DFT results

With hybrid DFT (HSE06), we obtain for AsCa4ClSe2 (I4/mmm) a lattice constant a of 5.900 Å, a lattice constant c of 12.07 Å, a density of 3.388 g/cm³, a mean distance to the nearest neighbour of 2.910 Å and a mean distance from Ca to its 6 nearest neighbours of 2.974 Å. Calculations on PtW3 (P2/m) with optB88-vdW yield a density of states within about 0.4 eV of the Fermi level of 0.757 states/eV per atom. With DFT (r2SCAN), we obtain for As7Ga6In (R3m) an energy of formation of -0.4 eV/atom. With r2SCAN+rVV10, we obtain for Mg2CoCu3 (R-3m) a volume of 14 Å³/atom. Calculations on 2H-S2Sn (P-3m1) with mTASK yield a theoretical smallest direct gap of 2.895 eV. In experiments on it, the smallest direct gap is 2.88 eV (optical measurement). Calculations on Ba5OSb2Se (P4/mmm) with DFT (PBEsol) yield an energy of formation of -1.6 eV/atom. Calculations on Hf2Co4AgAu (I4/mmm) with DFT (PBEsol) yield an energy of formation of -0.2 eV/atom. With MACE-MPA-0 (machine-learned potential), we obtain for As2Ta (P-1) a highest zone-centre vibration of the computed cell of 261.5 cm⁻¹. With MACE-MPA-0+D3(BJ) (machine-learned potential), we obtain for ordered CaSi1.5Ge0.5O5 (P-1) a shear modulus (Hill average) of 73.95 GPa, a Young's modulus (Hill average) of 192.1 GPa, a highest zone-centre vibration of the computed cell of 975.0 cm⁻¹, an energy of mixing from CaGe2O5 and CaSi2O5 in the C2/c structure of -13.99 meV/atom, a Poisson's ratio (Hill average) of 0.299 and a longitudinal speed of sound in a polycrystal of 8.137 km/s. Calculations on AlTaZr (Imma) with DFT (PBEsol) yield a longitudinal speed of sound in a polycrystal of 5.254 km/s, a transverse speed of sound in a polycrystal of 2.963 km/s and an elastic Debye temperature of 369.3 K. With r2SCAN+D3(BJ), we obtain for alpha-Bi2O5Se (+1.5% biaxial strain in the (001) plane) a lowest optical phonon at the zone centre (negative if imaginary) of 15.00 cm⁻¹. With PET-OMAD-S (machine-learned potential), we obtain for GeYZn2 (P4/mmm) (+0.8% biaxial strain in the (001) plane) (remark: without LO-TO splitting) a top optical phonon of 221 cm-1. With DFT (PBEsol), we obtain for ordered Ta0.5Nb0.5CoSi (P-4m2) an energy of formation of -0.7 eV/atom. Calculations on Na8OSe3 (Pm-3m) with DFT (PBEsol) yield a static permittivity of 10. With DFT (PBEsol), we obtain for NbO6Sr2Ti (I4/m) (+3% uniaxial strain along [110]) a theoretical band gap of 0.0 eV. Calculations on ordered Hf0.5Zr0.5Pd (Pmmm) with DFT (LDA) yield an energy of formation of -0.7 eV/atom.